Calculated properties

At the DFT-HSE06 level, RuGaCl6 (R-3) (+3% biaxial strain in the (0001) plane, other dimensions held) shows a net spin moment of 0.1 μB/atom.
At the DFT-r2SCAN level, BeZnTe2 (#122) shows a directional harmonic mean hole mass ⟨1/mh*⟩⁻¹ of 0.275 m0.
According to DFT-PBEsol, ordered Mg0.375Hg0.125Zn0.5Se (#156) has a computed Eg^dir of 0.533 eV.
According to TPSS, Cu3Au-type Ni3In (spins ferromagnetic) has a mean density of states in a window of roughly ±0.4 eV centred on EF of 0.974 states/eV per atom, a spin polarization near EF of -33.96 % and a maximum local spin moment of 0.272 μ_B.
According to HSE06+D3, β-indium monoselenide (+2% uniaxial strain along [0001]) (remark: doubtful: the differences between the cells may be largely numerical noise or rounding; without LO-TO splitting) has a highest-frequency Γ mode without LO–TO splitting of 232 1/cm. Measurements on unstrained InSe (P63/mmc) find a highest zone-centre phonon of 226.7 cm⁻¹ (single crystal, Raman).
According to DFT-PBEsol, CrTi2NbN4 (#8) (spins 120° spiral) has a mean density of states in a window of roughly ±0.4 eV centred on EF of 0.480 states/eV per atom, a maximum local spin moment of 1.835 μ_B and a relative energy (ferromagnetic start = 0) of 81.91 meV per Cr atom.
According to DFT-r2SCAN, Sr2Ag2PtO2Se2 (#139) has a mean density of states in a window of roughly ±0.2 eV centred on EF of 0.333 states/eV per atom.
According to sX-LDA, WMo2S2Se2Te2 (#156) (P3m1 order with 8% unlike pairs) (remark: doubtful: it includes the strain energy of another functional's geometry) has an E − E(P3m1 order, 0% unlike pairs) of -1.493 meV/atom.
At the DFT-r2SCAN level, Ba2TiSnS6 (#99) (-1.6% biaxial strain in the (001) plane) shows a mean density of states in a window of roughly ±0.2 eV centred on EF of 0.179 states/eV per atom, an elastic strain energy of 4.101 meV/atom and an average in-plane normal stress (+ tensile, − compressive) of -1.576 GPa.
According to r2SCAN+rVV10, TiSnS2Se2 (#12) (-0.8% biaxial strain in the (100) plane) has a computed electronic band gap of 0.0 eV.
According to RPA@r2SCAN, InSbSe2 (#123) has a ΔHf of -0.3 eV atom⁻¹.
According to DFT-r2SCAN, Ca2Rh3P (#166) has a mean density of states in a window of roughly ±0.2 eV centred on EF of 0.461 states/eV per atom.
According to DFT-PBEsol, Zr3Nb3Ir2 (#25) (+2.25% shear strain between [100] and [001]) has a mean density of states in a window of roughly ±0.2 eV centred on EF of 0.819 states/eV per atom, an elastic strain energy of 1.405 meV/atom and a shear stress σs of 1.121 GPa.
According to MACE-MPA-0 (machine-learned potential), CoNi2Si4 (#166) has a G_Hill of 29.81 GPa, a Young's modulus (Voigt–Reuss–Hill average) of 83.82 GPa, a C11 of 165.5 GPa, a C12 of 147.8 GPa, a C13 of 107.5 GPa and a C33 of 299.7 GPa.
At the PBEsol+SOC level, VRu3 (#221) shows a bulk modulus B of 306 GPa.
According to DFT-r2SCAN, Ti3Ni4 (#148) (at 12 GPa) has a cell volume per atom of 12 Å³ per atom. When Ti3Ni4 (R-3) at ambient pressure is measured, the volume is 13.03 Å³/atom (293 K, diffraction).